full-Heusler Ni2TiSn | vdW-DF-cx | volume 13.8 Å3/atom [experiment: volume = 14.11 Å³/atom (diffraction)]
Sr2ZnSn2OS6 (P-42_1m), on the r2SCAN structure | G0W0 and the Wannier-Mott model, for the lowest exciton, which may be dark or indirect (remark: with the binding by the Wannier–Mott model) | computed E_g (optical) 3.66 eV [experiment: band gap = 3.52 eV]
A15 trivanadium silicide (Pm-3n) | r²SCAN | elastic stiffness c33 336 GPa | elastic stiffness c44 79.6 GPa | elastic stiffness c66 79.6 GPa [experiment: C44 = 76.6 GPa (4.2 K)]
zinc selenite (Pbca) | HSE06+D3 | E_f -1.14 eV per atom [experiment: ZnSeO3 (phase not stated): formation enthalpy = -155.9 kcal/mol (298 K)]